Simulation summary

Experimentally, O2Sn (rutile, P42/mnm) has a highest zone-centre phonon of 777 cm⁻¹ (single crystal, B2g mode). GGA-PBE gives anatase-type O2Sn (remark: without LO-TO splitting) a highest zone-center phonon frequency of 699 cm⁻¹.
Experiment gives SiC (3-layer polytype, F-43m) at ambient pressure a highest zone-centre phonon of 795 cm⁻¹ (Raman). GFN1-xTB (tight binding) predicts that 4H-SiC [P63mc] (at 5 GPa) (remark: without LO-TO splitting) has a highest zone-center phonon frequency of 784 cm⁻¹.
PET-OMat-S (machine-learned potential) gives half-Heusler NiSbTi (on the lattice of NiMnSb) (remark: without LO-TO splitting) a highest zone-center phonon frequency of 231 cm⁻¹.
PET-MAD-S 1.6 (machine-learned potential) predicts that KTiPBr2 [P-6m2] (remark: without LO-TO splitting) has a highest zone-center phonon frequency of 343 cm⁻¹.
MACE-MPA-0+D3(BJ) (machine-learned potential) gives InLaTe3 [P3m1] (remark: without LO-TO splitting) a highest zone-center phonon frequency of 180 cm⁻¹.
When InLiS2 (Pna21) is measured, the highest zone-centre phonon is 400 cm⁻¹ (at room temperature, by infrared reflectivity, on a single crystal). r2SCAN+D3(BJ) gives InLiS2 [P3m1] (remark: without LO-TO splitting) a highest zone-center phonon frequency of 425 cm⁻¹.
PBE+D3 gives Mg5Se6Zn [P4/mmm] (remark: without LO-TO splitting) a highest zone-center phonon frequency of 270 cm⁻¹.
MACE-MPA-0 (machine-learned potential) predicts that Cu3Au-type InPt3 (remark: without LO-TO splitting) has a highest zone-center phonon frequency of 162 cm⁻¹.
PET-OMat-S (machine-learned potential) predicts that Si3Sb4 [I-43d] (remark: without LO-TO splitting) has a highest zone-center phonon frequency of 332 cm⁻¹.
GGA-PBE predicts that Al2Ru [Fm-3m] (remark: without LO-TO splitting) has a highest zone-center phonon frequency of 314 cm⁻¹.
In the lab, O4SiZr (zircon, tetragonal, I41/amd) shows a highest zone-centre phonon of 1008 cm⁻¹ (Raman spectroscopy). GGA-PBEsol predicts that O4SiZr [Cmmm] (remark: without LO-TO splitting) has a highest zone-center phonon frequency of 834 cm⁻¹.
CHGNet 0.3.0 (machine-learned potential) gives BaSrTi2O6 [Fm-3m] (remark: without LO-TO splitting) a highest zone-center phonon frequency of 763 cm⁻¹.